DFT results

In3Al2GaN6 (P31m, #157) by r2SCAN => incompressibility 165 GPa
YRh2Ge2 (I4/mmm, #139) by r2SCAN => unit-cell parameter a 4.109 Å, lattice parameter c 10.30 Å; vs experimental value: a = 4.103, c = 10.207 Å (CeAl2Ga2 type)
monoclinic NaOH (P21/m), (010) surface, 5.1 Å film by r2SCAN => ionisation energy 4.44 eV
ordered Ge0.5Si0.5O2 (Cmmm, #65), (010) facet, film thickness 9.2 Å by HSE06@PBE => CBM depth below vacuum 4.99 eV
ordered Pb3C2Sn0.5Ge0.5 (C2, #5) by PBE => volume per atom 24.1 Å³/atom
V2FePd (P4/mmm, #123), (110) facet, film thickness 3.8 Å by PBE (remark: doubtful) => E_surf 2.24 J/m^2
SrSnP (P4/nmm), (100) surface, 8.6 Å film by r2SCAN (remark: doubtful: it includes the strain energy of another functional's geometry) => E_surf 0.77 J/m^2
rutile WO2 (P42/mnm), (001) surface, 4.1 Å film by PBE => average DOS within approximately ±0.2 eV of the Fermi level 0.295 states/eV per atom
Na4Br3Cl (Pm-3m) by PBEsol => volume per atom 24.9 Å³/atom
ordered W0.5Mo0.5O3 (Pm, #6), sheet, 1L by HSE06@PBE => calculated VBM–CBM gap 2.75 eV
ordered Na1.5Li0.5CO3 (Cm, #8) by PBE (remark: doubtful: it includes the strain energy of another functional's geometry) => ΔH_f -1.74 eV/atom
ordered Hf0.25Zr0.25Ti0.5Si (Pm, #6) by r2SCAN => average DOS within approximately ±0.4 eV of the Fermi level 0.330 states/eV per atom
ilmenite cadmium metastannate by PBEsol => unit-cell parameter a 5.475 Å, lattice parameter c 14.93 Å, mass density 7.173 g/cm³, mean nearest-neighbor separation 2.088 Å, minimum atomic pair distance r_min 2.055 Å; vs experimental value: a = 5.453, c = 14.96 Å; CdSnO3 (perovskite type, Pnma): density = 7.615 g/cm³ (X-ray cell volume)
MoSSe (P63mc, #186), sheet, 2 monolayers by PBE+D3(BJ) => cleavage energy 0.61 J/m^2
β-GaSe (P63/mmc), sheet, 1 layer by HSE06@PBE => ionisation energy 6.25 eV; vs experimental value: GaSe (phase not stated): ionisation energy = 5.4 eV
dicobalt boride, (101) film, approximately 8 Å thick by PBEsol => work function φ 4.81 eV
Zn3SeTe2 (P3m1, #156) by r2SCAN => unit-cell parameter a 4.214 Å, lattice parameter c 20.76 Å
Janus SnSSe, sheet, 3 monolayers by PBE+D3(BJ) => calculated minimum direct band gap 1.021 eV
PtPdSe4 (P21/c), (010) surface, 11.8 Å film by HSE06 => ionisation energy 5.08 eV
WVO4 (Cmmm) by PBE (remark: not the ground state) => calculated VBM–CBM gap 0.00 eV
VSnS3Se (P21/m, #11), sheet, 2 monolayers by PBE => calculated VBM–CBM gap 0.00 eV
eta-AuSn4 (Ccce), (110) surface, 11.6 Å film by PBEsol (remark: doubtful) => average DOS within approximately ±0.2 eV of the Fermi level 0.466 states/eV per atom
WCoSi (Pnma, #62), (100) facet, film thickness 9.0 Å by PW91 => work function φ 4.85 eV
strontium titanium trioxide (Pm, #6), point defect Bi_Ti, 1-in-6 replacement by PBE => substitution energy 8.36 eV
cobalt disilicide, (111) film, thickness ~12 Å, Ti replacing the outermost Si atoms by PBEsol => average DOS within approximately ±0.2 eV of the Fermi level 0.788 states/eV per atom
Rb3TaO8 (I-42m, #121), point defect V_O^{×} (site 1 of 2), 24-atom host supercell, chemical potentials taken from the elemental phases by LDA => E_form 0.45 eV
In4Ga3P6As (Cm, #8) by r2SCAN => calculated largest energy gap near the Fermi level 1.206 eV, calculated ε(lowest unoccupied) − ε(highest occupied) 1.206 eV
Mg2WB6 (P6/mmm, #191), point defect Zn_Mg, 1-in-8 replacement by PET-OMat-S (machine-learned potential) => substitution energy 1.36 eV
ordered Ga0.5Al0.5P0.5Sb0.5 (R3m, #160), (11-20) facet, film thickness 8.3 Å by PBEsol => CBM depth below vacuum 4.14 eV
InGaBP3 (P3m1, #156), (11-20) facet, film thickness 7.5 Å by HSEsol => ionisation energy 5.54 eV
Cu2ScGaO4 (P-3m1) by vdW-DF-cx => calculated largest energy gap near the Fermi level 0.986 eV, calculated ε(lowest unoccupied) − ε(highest occupied) 0.986 eV
Na2LiTlTe3 (P4/mmm) by PBE (remark: doubtful) => average DOS within approximately ±0.4 eV of the Fermi level 0.453 states/eV per atom